DFT results

* monoclinic Ga5PAs4 [Cm]: HSE06 theoretical largest gap near EF 1.625 eV, theoretical HOMO-LUMO gap 1.625 eV [experiment: Ga5PAs4 (alloy, F-43m): band gap 1.62 eV (300 K)]
* β-gallium(II) sulfide, neutral S vacancy, under +1% of biaxial strain in the (0001) plane, 32-atom cell: HSE06@PBE theoretical largest gap near EF 0.912 eV, theoretical HOMO-LUMO gap 0.912 eV [experiment: undoped GaS (P63/mmc): band gap 2.53 eV]
* rhombohedral Ti2Pt2GeSi [R3m], neutral antisite Ge on the Ti sublattice (site 1 of 2), 24-atom cell: LDA theoretical largest gap near EF 0.204 eV, theoretical HOMO-LUMO gap 0.204 eV
* monoclinic AuAlC2N4 [C2/m]: revPBE theoretical largest gap near EF 2.109 eV, theoretical HOMO-LUMO gap 2.109 eV
* trigonal Mg2ZnO3 (magnesium zinc oxide) [P-3m1], neutral antisite Mg on the Zn sublattice, under +1.2% of biaxial strain in the (0001) plane ({111} on the underlying cubic axes), 24-atom cell: HSE06@PBE theoretical largest gap near EF 5.398 eV, theoretical HOMO-LUMO gap 5.398 eV
* trigonal Mo2S2SeTe [P3m1], neutral antisite Se on the Te sublattice, 24-atom cell: LDA theoretical largest gap near EF 0.343 eV, theoretical HOMO-LUMO gap 0.343 eV
* cubic nickel germanate (Ni2GeO4) [Fd-3m], neutral H interstitial, 28-atom cell: PBEsol theoretical largest gap near EF 0.362 eV, theoretical HOMO-LUMO gap 0.000 eV
* NaGeTaO5 [C2/c]: PBE0@PBE theoretical largest gap near EF 6.056 eV, theoretical HOMO-LUMO gap 6.056 eV
* NiSi3P4 [Fmm2], under +0.75% of biaxial strain in the (110) plane: WC theoretical largest gap near EF 0.252 eV, theoretical HOMO-LUMO gap 0.252 eV
* HgS [P63mc]: PBE0 theoretical largest gap near EF 1.131 eV, theoretical HOMO-LUMO gap 1.131 eV [experiment: HgS (P3121): band gap 2.0 eV (red form)]
* orthorhombic Pb3ZrTi2O9 (lead zirconium titanium oxide) [Pmm2]: HSE06 theoretical largest gap near EF 3.404 eV, theoretical HOMO-LUMO gap 3.404 eV
* trigonal InGaSe2 (indium gallium selenide) [P-3m1], Zn dopant on a Ga site, under -1.2% of biaxial strain in the (0001) plane, 1 in 8: LDA (remark: doubtful) theoretical largest gap near EF 0.275 eV
* Cd3Zn3Se2Te4 [P3m1], neutral Te vacancy (site 3 of 4), 36-atom cell: HSE06@PBE theoretical largest gap near EF 0.897 eV, theoretical HOMO-LUMO gap 0.897 eV
* monoclinic W3MoS5Se3 [Cm], neutral S vacancy (site 3 of 5), 24-atom cell: LDA theoretical largest gap near EF 0.489 eV, theoretical HOMO-LUMO gap 0.489 eV
* orthorhombic tantalum pentoxide (Ta2O5) [Pbam], Cl dopant on an O site (site 1 of 3), 1 in 20: PBEsol theoretical largest gap near EF 2.916 eV, theoretical HOMO-LUMO gap 0.000 eV [experiment: undoped Ta2O5 (Amm2): band gap 4.0 eV (powder, diffuse reflectance)]
* tetragonal K3Ta2NbO9 (potassium tantalum niobium oxide) [P4/mmm]: AM05 theoretical largest gap near EF 1.467 eV, theoretical HOMO-LUMO gap 1.467 eV
* monoclinic MnSbSe2I [C2/m], neutral antisite Mn on the Sb sublattice, 30-atom cell: r2SCAN0 theoretical largest gap near EF 1.673 eV, net spin magnetization integrated over the cell 34 μB, maximum spin magnetic moment on a single atom 4.586 μB
* InGa3Al2N6 [P3m1]: HSE06@PBE theoretical largest gap near EF 2.194 eV, theoretical HOMO-LUMO gap 2.194 eV
* tetragonal Zn2SeTe [P-4m2]: HSE06@PBE theoretical largest gap near EF 1.869 eV, theoretical HOMO-LUMO gap 1.869 eV [experiment: ZnSe0.5Te0.5 (alloy, F-43m): band gap 2.3 eV]
* rhombohedral strontium nitride bromide (Sr2NBr) [R-3m], O dopant on a N site, 1 in 7: PBE theoretical largest gap near EF 1.736 eV, theoretical HOMO-LUMO gap 0.000 eV
* orthorhombic GaAlN2 (gallium aluminum nitride) [Pmc21], neutral H interstitial, 32-atom cell: HSE06@PBE (remark: doubtful) theoretical largest gap near EF 1.958 eV
* AlGaTe2 (aluminum gallium telluride), Pb dopant on a Ga site in a sheet, 20% Pb: r2SCAN theoretical largest gap near EF 0.628 eV, theoretical HOMO-LUMO gap 0.444 eV
* trigonal Ga8Se5S3 [P3m1], neutral Se vacancy (site 5 of 5), 48-atom cell: PBE0@PBE (remark: doubtful: the step to a band edge, which was taken from another method's bands, may not hold here) theoretical largest gap near EF 1.703 eV, theoretical HOMO-LUMO gap 1.703 eV
* triclinic Zn2InAl3O8 (zinc indium aluminum oxide) [P1]: r2SCAN theoretical largest gap near EF 2.626 eV, theoretical HOMO-LUMO gap 2.626 eV
* W4Se5Te3 [P3m1]: PBE theoretical largest gap near EF 0.568 eV, theoretical HOMO-LUMO gap 0.568 eV
* trigonal SiGe [P3m1]: PBEsol0 theoretical largest gap near EF 1.543 eV, theoretical HOMO-LUMO gap 1.543 eV [experiment: Si0.5Ge0.5 (alloy, amorphous): optical gap 1.43 eV (film, hydrogenated a-Si,Ge:H, about 50 at.% Ge, magnetron sputtered, Tauc plot)]
* GaAl3B2P6 [Cm]: LDA theoretical largest gap near EF 0.645 eV, theoretical HOMO-LUMO gap 0.645 eV
* schafarzikite-type zinc antimonite, neutral O vacancy (next to 2 Sb and 1 Zn), 28-atom cell: HSE06+D3(BJ) theoretical largest gap near EF 1.784 eV, theoretical HOMO-LUMO gap 1.784 eV
* monoclinic Cd2SeSO8 [Pm], neutral O vacancy (site 2 of 6), 24-atom cell: r2SCAN theoretical largest gap near EF 2.915 eV, theoretical HOMO-LUMO gap 2.915 eV
* orthorhombic strontium orthotitanate (Sr2TiO4) [Immm], under -0.75% of biaxial strain in the (100) plane: PBE0 theoretical largest gap near EF 4.289 eV, theoretical HOMO-LUMO gap 4.289 eV [experiment: unstrained Sr2TiO4 (I4/mmm): band gap 3.52 eV (powder, 295 K, diffuse reflectance)]
* triclinic Se5S [P1]: rev-vdW-DF2 theoretical largest gap near EF 0.652 eV, theoretical HOMO-LUMO gap 0.652 eV
* KAgO [I4/mmm], Co substituting for Ag, 1 in 12: PBEsol theoretical largest gap near EF 0.746 eV, theoretical HOMO-LUMO gap 0.475 eV